DFT results

We ran r²SCAN on orthorhombic SrCo$_2$Ga$_3$(100) surface [Cmcm] and found that its work function is 2.8 eV.
We ran HSE06 on double perovskite Ca$_3$WO$_6$ and found that its calculated least direct gap is 4.91 eV and its calculated band gap with spin-orbit coupling is 4.66 eV. When Ca3WO6 (P21/c) is measured, the band gap is 3.6 eV (powder, diffuse reflectance).
We ran r²SCAN on orthorhombic inverse perovskite Sr$_3$SiO(100) surface and found that its ionization energy is 1.9 eV.
When the (11-22) surface of α-Zr [P63/mmc] is calculated with r²SCAN, the surface energy is 1.9 J/m2. In experiments on Zr (α (hcp), P63/mmc), the mean surface energy is 1.9 J/m².
We ran r²SCAN on orthorhombic Cu$_2$BS$_3$(010) surface [Cmc2$_1$] and found that its surface energy is 0.4 J/m2.
When BeSnAsP [Cc] is calculated with Boltzmann equation in the hybrid HSE06, the share of the lattice thermal conductivity that is tunnelling between modes at 300 K by the Boltzmann equation in HSE06 is 0.10 %, the ratio of the best direction's lattice thermal conductivity to the worst's at 300 K by the Boltzmann equation in HSE06 is 1.12, the lattice thermal conductivity in its worst direction at 300 K by the Boltzmann equation in HSE06 is 28.89 W/(m K), the mean width of the phonons, as a share of their frequency, at 300 K by the Boltzmann equation in HSE06 is 0.37 % and the mean lattice thermal conductivity in HSE06 at 300 K is 30.9 W/(m K).
We ran r²SCAN0 on Ba3(BO3)As [P63/mmc] and found that its volume is 23 Å³/atom. In experiments on Ba3(BO3)As (P63/mmc), the volume is 22.50 Å³/atom (diffraction).
We ran PBEsol on rhombohedral TiNb$_4$Mo$_3$(11$\bar{2}$3) surface [R$\bar{3}$m] and found that its surface energy is 2.9 J/m2.
We ran HSE06 on Rb4MgCl6 [R-3c] and found that its calculated band gap is 6.2 eV.
When trigonal Rb$_2$PtC$_2$ [P$\bar{3}$m1] is calculated with AMSET (on r²SCAN's bands), the mobility of electrons in the photodiode is 35.0 cm²/(V s) and the mobility of holes in the photodiode is 15.6 cm²/(V s).
We ran HSE06 on orthorhombic SrZrF$_6$ [Cmme] and found that its calculated least direct gap is 8.72 eV.
When orthorhombic Zn$_2$TaN$_3$ [Cmc2$_1$] (temperature: 300, grain: 50, mass of: N, mass: 100.0) is calculated with Boltzmann equation in the hybrid HSE06, with N's mass set to 100, the mean lattice thermal conductivity at 300 K by the Boltzmann equation in HSE06, with one element's mass changed is 15.55 W/(m K), the lattice thermal conductivity in its best direction at 300 K by the Boltzmann equation in HSE06, with one element's mass changed is 18.81 W/(m K), the lattice thermal conductivity in its worst direction at 300 K by the Boltzmann equation in HSE06, with one element's mass changed is 13.52 W/(m K), the ratio of the best direction's lattice thermal conductivity to the worst's at 300 K by the Boltzmann equation in HSE06, with one element's mass changed is 1.39, the mean lattice thermal conductivity with one isotope of each element at 300 K by the Boltzmann equation in HSE06, with one element's mass changed is 15.81 W/(m K) and the mean width of the phonons, as a share of their frequency, at 300 K by the Boltzmann equation in HSE06, with one element's mass changed is 0.69 %.
We ran r²SCAN on hexagonal ZrAgZn [P6$_3$/mmc] and found that its density is 8.31 g/cm³, its energy above competing phases is 41 meV/atom, its cohesive energy is 3.53 eV/atom and its states at Fermi level is 0.46 per eV per atom.
We ran r²SCAN, without spin-orbit coupling, at 300 K on zinc-blende MgSe and found that its density-of-states mass of the electrons is 0.22 mₑ and its density-of-states mass of the holes is 4.94 mₑ.
We ran r²SCAN on rhombohedral Sr$_4$V$_4$O$_{11}$ [R$\bar{3}$m] and found that its volume is 13 Å³/atom.
We ran r²SCAN+rVV10 on hexagonal BiInO$_2$(10$\bar{1}$0) surface [P6$_3$/mmc] and found that its surface energy is 0.9 J/m2.
We ran HSE06 on orthorhombic Gd$_2$OSe$_2$ [Pnma] and found that its calculated least direct gap is 2.50 eV.
We ran r²SCAN+U on monoclinic KVO$_2$(SO$_4$) [P2$_1$/c] and found that its energy of formation is -2.0 eV/atom.
We ran AMSET (r²SCAN's bands fitted to HSE06's, with spin-orbit coupling) on tetragonal Cd$_2$TeSe [P$\bar{4}$m2] (temperature: 300, bands: hse06, carriers: electrons, doping: 19) and found that its Seebeck coefficient with 10¹⁹ electrons per cm³ at 300 K by AMSET is -80 μV/K, its peak power factor with electrons at 300 K by AMSET is 6.0 μW/(cm K²), its peak power factor with electrons at 300 K by AMSET along the best axis is 6.2 μW/(cm K²), its ratio of the best axis's peak power factor with electrons at 300 K by AMSET to the worst axis's at that doping is 1.0 and its peak figure of merit with electrons at 300 K for an assumed lattice is 0.15.
We ran r²SCAN+rVV10 on orthorhombic KNaS [Pnma] and found that its largest acousto-optic figure of merit for longitudinal sound is 0.47 10⁻¹⁵ s³/kg, its largest Brillouin figure n⁷p²/ρv is 20.3 10⁻⁹ m² s/kg, its change of the mean refractive index with pressure is 2.24 10⁻³ per GPa and its largest stress-optic coefficient is 8.50 per TPa.
When rock-salt TiC is calculated with r²SCAN, the density is 4.91 g/cm³, the energy above competing phases is -47 meV/atom, the cohesive energy is 7.12 eV/atom and the states at Fermi level is 0.12 per eV per atom. When TiC (Fm-3m) is measured, the density is 4.93 g/cm³ (face-centred cubic, 298 K) and the cohesive energy is 7.07 eV per atom (sum of elemental cohesive energies and formation heat).
We ran Boltzmann equation in r²SCAN+U, with Ag's mass set to 63.5 on hexagonal delafossite AgFeO$_2$ (temperature: 300, mass of: Ag, mass: 63.5) and found that its mean width of the phonons, as a share of their frequency, at 300 K by the Boltzmann equation in r2SCAN+U, with one element's mass changed is 1.70 %, its share of the lattice thermal conductivity that is tunnelling between modes at 300 K by the Boltzmann equation in r2SCAN+U, with one element's mass changed is 0.95 %, its share of the heat-carrying phonons' scattering that is by four-phonon collisions at 300 K by the Boltzmann equation in r2SCAN+U, with one element's mass changed is 14.1 % and its free path beyond which half of the heat is carried at 300 K by the Boltzmann equation in r2SCAN+U, with one element's mass changed is 52.3 nm.
When orthorhombic PbTi$_2$O$_6$ [Pbcn] is calculated with r²SCAN, the energy of formation is -2.5 eV/atom.
When tetragonal Mg$_2$Pd$_3$Au(111) surface [P4/mmm] is calculated with r²SCAN, the work function is 4.4 eV.